Calculated properties

In the lab, LaScO3 (Pnma) shows a band gap of 6.0 eV (onset of optical conductivity). Within HSEsol, orthorhombic LaScO3 (space group Pnma) is found to have a computed bandgap of 5.85 eV.
As measured, Hg7InS6Cl5 (triclinic) has a band gap of 2.54 eV. Hg7InS6Cl5 (space group P-1) (on the r2SCAN+rVV10 structure) was studied in DD-r2SCANH with spin-orbit coupling, where its computed bandgap equals 3.01 eV.
As measured, PrLuSe3 (Cmcm) has an optical gap of 1.56 eV (at an unstated temperature, by diffuse reflectance). Within PBE0, PrLuSe3 (space group Cmcm) (remark: 4f levels left out) is found to have a computed bandgap of 1.80 eV.
When Cs2 Hg6 S7 (P42nm) is measured, the band gap is 1.63 eV (tetragonal). Within HSE06 with spin-orbit coupling, Cs2 Hg6 S7 (space group P42nm, no. 102) (on the r2SCAN+rVV10 structure) is found to have a computed bandgap of 1.52 eV.
Experimentally, B6 Sr1 (Pm-3m) has a band gap of 1.0 eV (cubic hexaboride (CaB6 type), 20 K, ARPES). Within vdW-DF-cx, B6 Sr1 (space group Pm-3m, no. 221) is found to have a computed bandgap of 0.00 eV.
In the lab, DyVO4 (I41/amd) shows a band gap of 3.72 eV (powder, diffuse reflectance). zircon-type DyVO4 (on the r2SCAN structure) was studied in B3LYP (remark: 4f levels left out), where its computed bandgap equals 4.77 eV.
Measurements on CdTeO3 (phase not stated) find a band gap of 3.9 eV (direct). beta-CdTeO3 (space group Pnma) (on the r2SCAN structure) was studied in mBJ, where its computed bandgap equals 3.71 eV.
alpha-MnMoO4 was studied in PBEsol, where its computed bandgap equals 0.98 eV.
Within revPBE+D3, epsilon-TeI4 is found to have a computed bandgap of 1.41 eV.
In experiments on P2 S6 Sn1 (R3), the band gap is 2.3 eV (layered rhombohedral R3, single crystal, UV-Vis-NIR transmission). P2 S6 Sn1 (space group R3, no. 146) was studied in MS2, where its computed bandgap equals 1.68 eV.
Within LC-ωPBE, orthorhombic ZnSiN2 (on the r2SCAN structure) is found to have a computed bandgap of 10.42 eV.
Measurements on Ag2 Mo1 O4 (Fd-3m) find an optical gap of 3.38 eV (the highest of five samples, the lowest being 3.30 eV, at an unstated temperature, by diffuse reflectance, on a powder). Ag2 Mo1 O4 (space group Fd-3m, no. 227) was studied in B3LYP, where its computed bandgap equals 3.94 eV.
In experiments on F1 O5 Pb1 Se1 V1 (orthorhombic), the band gap is 2.69 eV. Within B3LYP, F1 O5 Pb1 Se1 V1 (space group Pbca, no. 61) (on the r2SCAN structure) is found to have a computed bandgap of 4.38 eV.
Within r2SCAN, CaC2-type BaO2 is found to have a computed bandgap of 2.69 eV.
Within r2SCAN, CaMg2Bi2 (space group P-3m1) is found to have a computed bandgap of 1.10 eV.
In experiments on Ge1 In2 Na2 S6 (Cc), the band gap is 3.17 eV (powder, 298 K, UV-vis diffuse reflectance). Ge1 In2 Na2 S6 (space group Cc, no. 9) (on the r2SCAN+rVV10 structure) was studied in an optimally tuned hybrid with spin-orbit coupling, where its computed bandgap equals 4.22 eV.
Experiment gives Cs4 Ge1 P4 Se12 (orthorhombic) a band gap of 2.0 eV. Within vdW-DF3-opt2, Cs4 Ge1 P4 Se12 (space group Pca21, no. 29) is found to have a computed bandgap of 1.04 eV.
As measured, LiTaO3 (R3c) has a band gap of 4.8 eV. Within PBE0, ferroelectric LiTaO3 (space group R3c, no. 161) is found to have a computed bandgap of 6.19 eV.
Within LC-ωPBE, KBaB5O9 (space group P21/c) (on the r2SCAN structure) is found to have a computed bandgap of 12.40 eV.
As measured, NdFeO3 (Pnma) has an optical gap of 2.06 eV (orthorhombic). NdFeO3 (space group Pnma) (on the r2SCAN+U structure) was studied in CAM-B3LYP (remark: 4f levels left out), where its computed bandgap equals 6.72 eV.
Experimentally, N4 Th3 (R-3m) has a band gap of 1.7 eV. Within r2SCAN+D4, N4 Th3 (space group R-3m, no. 166) is found to have a computed bandgap of 1.77 eV.
Experiment gives H3 In1 O3 (Im-3) a band gap of 5.15 eV. H3 In1 O3 (space group R-3, no. 148) was studied in PBE0, where its computed bandgap equals 5.38 eV.
Measurements on KOs2O6 (Fd-3m) find a band gap of 0 eV (a metal, no gap). Within B3LYP, pyrochlore KOs2O6 is found to have a computed bandgap of 0.00 eV.
Measurements on CoP3 (Im-3) find a band gap of 0.43 eV (skutterudite, 298 K). Within HSE06 with spin-orbit coupling, CoP3 (space group Im-3) (on the r2SCAN structure) is found to have a computed bandgap of 0.16 eV.
Within B3LYP, Li1 O8 V3 (space group P21/m, no. 11) is found to have a computed bandgap of 3.25 eV.
Within PBEsol, O3 Pb2 (space group P21/c, no. 14) is found to have a computed bandgap of 1.11 eV.
Within r2SCAN-L, tetragonal CsAuCl3 perovskite (space group I4/mmm) is found to have a computed bandgap of 0.62 eV.
cubic CsPbCl3 (space group Pm-3m) was studied in r2SCANh, where its computed bandgap equals 2.94 eV.
As measured, OsS2 (Pa-3) has an optical gap of 2.0 eV (298 K). erlichmanite (OsS2) (on the r2SCAN structure) was studied in HISS, where its computed bandgap equals 1.13 eV.
Within PBE0, MgAl2O4 spinel (on the r2SCAN structure) is found to have a computed bandgap of 7.92 eV.
When Gd1 N1 (Fm-3m) is measured, the band gap is 0.95 eV (film, 95 nm, optical absorption). Within HLE17, Gd1 N1 (space group Fm-3m, no. 225) (on the r2SCAN structure) is found to have a computed bandgap of 0.23 eV.
Within evGW0, diamond-cubic Ge (space group Fd-3m) (on the r2SCAN structure) is found to have a computed bandgap of 0.84 eV.